formula	space group	case	functional	theoretical min. direct gap [eV]	expt.
Ba2LuNbO6	Fm-3m	-	PBE0@PBE	5.533	-
Sc2PCl2I	-	two-dimensional crystal, +3% biaxial strain in its plane	HSEsol	2.189	-
ThO2 (thorium(IV) oxide)	Fm-3m	-	PBEsol	4.506	band gap = 5.75 eV
BN (boron nitride)	Fmm2	-2.4% uniaxial strain along [100]	GW (G₀W₀@PBE)	6.327	BN (hexagonal (h-BN), P63/mmc): smallest direct gap = 6.4 eV (film, 300 K, photocurrent spectroscopy)
PtSe2 (platinum(IV) selenide)	-	two-dimensional crystal, +1% biaxial strain in its plane	RPBE	1.375	-
HfAl2BaO6	R32	-	PBE+U	3.330	-
cubic BaTiO3	Pm-3m	-	AM05	1.880	band gap = 3.41 eV (thermal gap from high-temperature equilibrium conductivity (above 600 C), conductivity minimum vs PO2)
Al2InScAs4	P3m1	-	HSE06	1.815	-
ordered Mg0.5Cd0.5Te	P3m1	-	PBE	1.243	-
zinc-blende gallium mononitride	F-43m	-	HSE06	2.786	band gap = 3.27 eV (zincblende, direct)
InScYN3	P3m1	-	GW (G₀W₀@LDA)	3.040	-
Mg4CdHgO6	P2/m	-	WC	1.536	-